First-principles data

Y4O4S3 (space group Amm2) was studied in HSE06, where its calculated bandgap equals 3.09 eV.
Within HSE06, CuIMnSe (space group P3m1, No. 156) is found to have a calculated bandgap of 3.22 eV.
Within r²SCAN+rVV10, ILi (space group P6₃/mmc, No. 194) is found to have a calculated bandgap of 5.10 eV. In the lab, ILi (Fm-3m) shows an optical gap of 5.94 eV (lowest exciton peak).
Within HSE06, FO₄Sb₃ (space group P2/c, No. 13) is found to have a calculated bandgap of 3.58 eV.
FeThRuO6 (space group P21/m) was studied in r²SCAN+U, where its calculated bandgap equals 1.23 eV.
Within HSE06, CdNiTe (space group F-43m, No. 216) is found to have a calculated bandgap of 0.00 eV.
Within PBE, AlCV₂ MAX phase (space group P6₃/mmc, No. 194) is found to have a calculated bandgap of 0.00 eV. In the lab, it shows a band gap of 0 eV (MAX phase, a metal, no gap).
GdHg₅ (space group P6₃22, No. 182) was studied in r2SCAN, where its calculated bandgap equals 0.00 eV.
La₄Mn (space group P-3m1, No. 164) was studied in PBE, where its calculated bandgap equals 0.00 eV.
Within HSEsol, Al₂CdLi₂Te₅ (space group Cm, No. 8) is found to have a calculated bandgap of 2.03 eV.
Within DD-r²SCANH with spin-orbit coupling, H₂O₁₂S₃Sr₂ (space group C2/c, No. 15) is found to have a calculated bandgap of 10.34 eV.
Within LAK, SrMgZnP2 (space group P3m1) is found to have a calculated bandgap of 1.82 eV.